DFT results

| Formula | Space group | Method | Result | measured |
|---|---|---|---|---|
| Zr$_4$Zn$_3$In | P4/mmm | r2SCAN meta-GGA | elastic constant (C11) 135 GPa; elastic constant (C12) 87.4 GPa; elastic constant (C13) 103 GPa; elastic constant (C33) 124 GPa; elastic constant (C44) 72.9 GPa; elastic constant (C66) 66.2 GPa | - |
| Ba$_2$Pt$_4$CuSb$_3$ | P-4m2 | r2SCAN meta-GGA | permittivity at 633 nm (ε1) 2.0; permittivity at 633 nm (ε2) 14 | - |
| A-site-ordered perovskite CaCu$_3$Mn$_4$O$_{12}$ | - | r2SCAN+U | volume 9.3 Å³ per atom | volume 9.49 Å³/atom (diffraction) |
| Sr$_3$Cu$_9$Si$_2$ | Immm | r2SCAN meta-GGA | interband ε2 (0.5 eV) 41; interband ε2 (0.75 eV) 28; interband ε2 (1 eV) 27; interband ε2 (1.25 eV) 26; interband ε2 (1.5 eV) 20; interband ε2 (2 eV) 12 | - |